Task: estimate the Boltzmann equation in r²SCAN+rVV10 result for Mg2In2TeS4 (P-3m1, trigonal) (remark: without scattering by electrons; metallic, and in good metals electrons carry most of the heat; the lattice part leaves out scattering by electrons, so may be too high).
Answer: highest-to-lowest directional ratio of lattice thermal conductivity κl at 300 K obtained by solving the BTE with r2SCAN force constants 5.04, 300 K lattice thermal conductivity (LTC) in the lowest-κ direction from r2SCAN Boltzmann transport calculations 1.45 W/m-K and isotropically averaged lattice contribution to the thermal conductivity at 300 K (vdW-corrected r2SCAN) 5.34 W/m-K

Task: estimate the DD-r²SCANH with spin-orbit coupling result for ordered GaTe0.25Se0.75 (P6_3mc, hexagonal).
Answer: offset of the lowest direct gap above the band gap computed with DD-r²SCANH 0.00 eV

Task: estimate the DFT-r2SCAN result for the (100) surface of ErCd4 (Imma).
Answer: surface energy σ 0.83 J/m^2

Task: estimate the perturbation theory (r²SCAN) result for Zn5In2S8 (I-4m2, tetragonal).
Answer: ion-clamped dielectric constant passed to AMSET 5.6

Q: What does DFT-r2SCAN give for a (010) slab of YCrB4 (Pbam, orthorhombic)?
A: The E_vac − EF is 4.20 eV.

Task: estimate the DFT-r2SCAN result for a (10-13) slab of GdCdSn (P6_3/mmc, hexagonal).
Answer: surface energy σ 0.97 J/m^2

Task: estimate the DFT-r2SCAN result for Sr6ScAl(BO3)6 (R-3, rhombohedral).
Answer: phonon thermal conductivity κph in the direction where it is highest, from the Boltzmann equation with r2SCAN at 300 K 3.47 W/m-K

Q: What does Meep, on r²SCAN give for Sc6FeSb2 (P-62m)?
A: The wire-grid polarisation extinction ratio for 365 nm light is 26.3 dB and the wire grid polarizer transmission (365 nm) is 65 %.

Task: estimate the DFT-HSE06 result for LaHfSbO6 (P312, trigonal).
Answer: calculated min. direct gap 5.30 eV, D_calc 6.86 g cm⁻³ and energy relative to competing phases 31 meV atom⁻¹

Task: estimate the PBEsol, with HSE06's band energies result for Ga2SiTe (P-4m2) (carriers: electrons).
Answer: μe (best axis, full e–ph matrix elements) 690 cm2/V·s, basal-plane electron mobility (tetragonal, trigonal or hexagonal crystal) 440 cm2/V·s, c-axis electron mobility (tetragonal, trigonal or hexagonal) 690 cm2/V·s, weighted electron mobility μ(m*_DOS/me)^(3/2) 97 cm2/V·s, electron momentum scattering time 99 fs and absolute value of the Seebeck coefficient S at n = 10¹⁸ cm⁻³ (n-type, same model) 320 μV/K

Q: What does DFT-HSE06 give for LiGe2N3 (Cmc2_1, orthorhombic)?
A: The calculated min. direct gap is 4.38 eV.
Experiment gives LiGe2N3 (Cmc21) a band gap of 4.16 eV.

Task: estimate the DFT-r2SCAN result for a (301) slab of KSr8 (I4/mmm, tetragonal).
Answer: surface energy σ 0.30 J/m^2

Task: estimate the DFT-r2SCAN result for Bi4O4Se3 (Amm2, orthorhombic).
Answer: net magnetization 0.00 Bohr magnetons per atom

Q: What does linear response in PBEsol give for cherepanovite (rhodium monoarsenide)?
A: The electron-phonon interaction constant λ is 0.41.

Q: What does DFT-r2SCAN give for wurtzite magnesium selenide?
A: The D_calc is 3.26 g cm⁻³, the energy relative to competing phases is -728 meV atom⁻¹ and the E_coh is 3.59 eV per atom.
Experiment gives MgSe (cubic) a density of 4.2 g/cm³. Experiment gives MgSe (phase not stated) a cohesive energy of 662 kJ/mol, or 3.43 eV per atom (heats of formation).

Task: estimate the DFT-r2SCAN result for Mg2ZnO3 (Immm, orthorhombic).
Answer: calculated electronic band gap 3.64 eV